According to MACE-MPA-0 (machine-learned potential), InBi (indium bismuthide) (#129) has a volume of 31.8 Å³/atom. When it is measured, the volume is 29.88 Å³/atom (diffraction).
According to r2SCAN+rVV10, La3Pt2NiIn3 (#189) has a volume of 23.1 Å³/atom.
According to optB88-vdW, Zr3SnN (Cmcm) has a density of states within about 0.4 eV of the Fermi level of 0.518 states/eV per atom.
At the r2SCAN level, SrIn2Ge2O8 (#147) shows an energy of formation of -2.02 eV/atom.